Compound, Space group, Case, Functional, Remark, Result, experiment
AlP, P42/mnm, -, PBEsol, -, volume per atom 21.4 Å³/atom, -
TaSb2, P4/nmm, -, TPSS, -, volume per atom 22.7 Å³/atom, -
Ti2SiPTe2, P-4m2, -, SCAN, -, density of states within about 0.2 eV of the Fermi energy 0.315 states/eV per atom, -
CoPtNi2, F222, -, PBEsol, -, magnetic moment 0.85 Bohr magnetons per atom, -
ScBiS, P4/nmm, -, LAK, -, density of states within about 0.2 eV of the Fermi energy 0.100 states/eV per atom, -
AuAlS2, R-3m, biaxially strained by +2% in the (0001) plane, r²SCAN, -, volume per atom 20.0 Å³/atom, -
Mg4CdTe5, I-4m2, -, LDA, -, volume per atom 32.4 Å³/atom, -
TaRu5, P4/mmm, -, WC, -, volume per atom 14.2 Å³/atom, -
KInSe2, P-3m1, -, HSE06, -, computed E_gap 2.03 eV, "KInSe2 (C2/c): band gap 2.71 eV (film, UV/visible spectroscopy)"
MnGeN2, P63/mmc, constrained to the CoGeN2 lattice, PBEsol+SOC, -, magnetic moment 0.59 Bohr magnetons per atom, -
MgTaIr2, P4/mmm, -, HSE06, doubtful: it includes the strain energy of another functional's geometry, heat of formation -0.67 eV atom⁻¹, -
Cd2MgS2Te, Imm2, -, PBEsol, -, heat of formation -0.73 eV atom⁻¹, -